DFT results

When a sheet of GaAlSe3 [C2/m] (2 layers) is calculated with r2SCAN+D3(BJ) (remark: doubtful), the electron band mass is 1.02 m0.

When a neutral P-on-Al antisite (next to 4 Sb) in In3Al2P3Sb2 [Cm] (30-atom cell, from the pure elements) is calculated with r2SCAN, the defect formation energy is 2.2 eV.

We ran PBEsol+DMFT on a neutral Mg vacancy (next to 10 Mg and 2 Mn) in Ga1 Mg14 Mn1 [P-6m2] (48-atom cell) and found that its largest screened d-shell local moment in the paramagnetic phase is 3.468 μB and its instantaneous d-shell moment (maximum over sites) is 3.566 μB.

When the F6 Sr1 Ti1 (001) surface [Fm-3m] (12.8 Å film) is calculated with PBEsol, the ionization energy is 8.9 eV.

We ran vdW-DF-cx on the Ni1 Pd3 (100) surface [I4/mmm] (5.7 Å film) (remark: doubtful: it includes the strain energy of another functional's geometry) and found that its surface formation energy is 2.2 J/m².

When Pt2SSe3 [P3m1] is calculated with SCAN, the average DOS within approximately ±0.4 eV of the Fermi level is 0.115 states/eV per atom.

We ran HISS on Pt on the Si site in Bi2 O9 Si3 [P63/m] (1 in 6) and found that its theoretical largest eigenvalue gap in the neighborhood of the Fermi level is 2.438 eV and its theoretical HOMO-LUMO energy gap ΔE_HL is 2.438 eV.

When Ga substituting for Si (site 2 of 2) in Ti10Ge3Si3 [Amm2] (1 in 6) is calculated with HSE06, the average DOS within approximately ±0.4 eV of the Fermi level is 0.421 states/eV per atom.

When V1 W2 [I4/mmm] is calculated with r2SCAN, the length of lattice vector a is 3.106 Å, the cell parameter along the c axis is 9.285 Å, the crystal density is 15.52 g/cc, the average distance from each atom to its closest neighbor is 2.676 Å and the minimum interatomic distance is 2.676 Å.

When the Ag2 Sr1 Te2 (001) surface [C2/c] (10.1 Å film) is calculated with HSE06, the ionization energy is 5.2 eV.

We ran r2SCAN+D3(BJ) on Se on the N site in Ag1 B1 C4 N4 [P-43m] (1 in 16) and found that its substitutional energy is 2.9 eV.

When the C6 Hf2 Ta3 V1 (100) surface [C2/m] (4.7 Å film) is calculated with HSE06 (remark: doubtful: it includes the strain energy of another functional's geometry), the surface formation energy is 3.8 J/m².

We ran rev-vdW-DF2 on Co2 Pd1 Ti2 [P4/mbm] and found that its average DOS within approximately ±0.2 eV of the Fermi level is 0.930 states/eV per atom.

When As substituting for O (6-fold site) in tetragonal SrTiO3 [I4/mcm] (1 in 24) is calculated with HISS (remark: doubtful), the theoretical largest eigenvalue gap in the neighborhood of the Fermi level is 1.298 eV. Experimentally, undoped SrTiO3 (perovskite, I4/mcm) has a band gap of 3.26 eV (single crystal, 3 K, optical absorption).

When a neutral vanadium vacancy (4-fold site) in O4 V2 Zn1 [R3m] (28-atom cell) is calculated with PBEsol, the average DOS within approximately ±0.4 eV of the Fermi level is 0.489 states/eV per atom, the spin polarization ratio near the Fermi energy is 80.11 %, the total magnetic moment per cell is 11 μB and the maximum local spin moment is 1.436 μB.

When Ga2 Ge1 O8 Sc2 [C2/m] is calculated with GW (G0W0 from HSE06), the theoretical largest eigenvalue gap in the neighborhood of the Fermi level is 5.691 eV and the theoretical HOMO-LUMO energy gap ΔE_HL is 5.691 eV.

We ran r2SCAN+D3(BJ) on a neutral vanadium-on-Mo antisite defect (next to 6 S) in Mo3 S6 Se2 V1 [Cm] (24-atom cell) and found that its average DOS within approximately ±0.4 eV of the Fermi level is 0.269 states/eV per atom, its spin polarization ratio near the Fermi energy is -27.02 %, its total magnetic moment per cell is 2.22 μB and its maximum local spin moment is 0.737 μB.

When Fe1 Mn1 Si1 [P3m1] is calculated with r2SCAN (remark: not the ground state; doubtful), the length of lattice vector a is 3.912 Å and the cell parameter along the c axis is 4.824 Å.

When the (11-20) surface of BaLaNi2As2 [P-3m1] (8.2 Å film) is calculated with MS1, the average DOS within approximately ±0.2 eV of the Fermi level is 0.911 states/eV per atom.

When the In1 Pt1 Sr1 (001) surface [P213] (14.0 Å film) is calculated with r2SCAN+SOC, the average DOS within approximately ±0.2 eV of the Fermi level is 0.485 states/eV per atom.

When a neutral Hg vacancy (next to 4 Te) in Hg5SSeTe3 [Cm] (30-atom cell) is calculated with LDA (remark: doubtful), the total magnetic moment per cell is 0.001 μB.

When C2 P1 Sn1 Ti4 [P-6m2] is calculated with PET-OMat-S (machine-learned potential), the polycrystalline shear modulus in the Voigt-Reuss-Hill approximation is 110.4 GPa, the VRH-averaged elastic modulus E is 266.4 GPa, the C11 is 269.8 GPa, the C12 is 81.03 GPa, the C13 is 88.44 GPa and the C33 is 313.4 GPa.

When Lu on the Ba site in B8 BaO (1 in 18) is calculated with AM05, the theoretical largest eigenvalue gap in the neighborhood of the Fermi level is 2.527 eV and the theoretical HOMO-LUMO energy gap ΔE_HL is 0.000 eV. When undoped BaO (Fm-3m) is measured, the band gap is 4.2 eV (single crystal).

We ran HSE06 on B1 Ga1 Na2 O4 [I-4] and found that its V/N is 11 Å³/atom.

We ran PBEsol on the (11-20) surface of Sn2GeSe3 [P3m1] (4.1 Å film) and found that its theoretical E_g^dir is 1.373 eV.

We ran PBEsol on Si substituting for P (site 2 of 2) in Cu3P2O8 [R3] (1 in 4) (remark: not the ground state) and found that its total magnetic moment per cell is 5 μB and its maximum local spin moment is 0.568 μB.

We ran HSEsol on the Ir1 Si1 Te1 (010) surface [P21/c] (6.3 Å film) and found that its theoretical bandgap is 0.4 eV.

We ran r2SCAN on Al1 Sr6 Zn5 [Cmmm] and found that its V/N is 30 Å³/atom.

When Fe1 Hf2 Ni6 [C2/m] is calculated with PBEsol, the formation energy from the elements is -0.4 eV per atom.

When a thin film exposing the (100) face of Ba1 In1 P1 (about 8 Å thick (on the ordered crystal's own axes), with Sr for the outermost Ba) is calculated with HSEsol (remark: doubtful), the work function is 3.7 eV.

When a neutral Nb vacancy in NbMoN2 [P-6m2] (36-atom cell) is calculated with r2SCAN+SOC, the average DOS within approximately ±0.4 eV of the Fermi level is 0.342 states/eV per atom.

When the (100) surface of PdZn3 [I4/mmm] (5.5 Å film) is calculated with r2SCAN, the work function is 4.4 eV.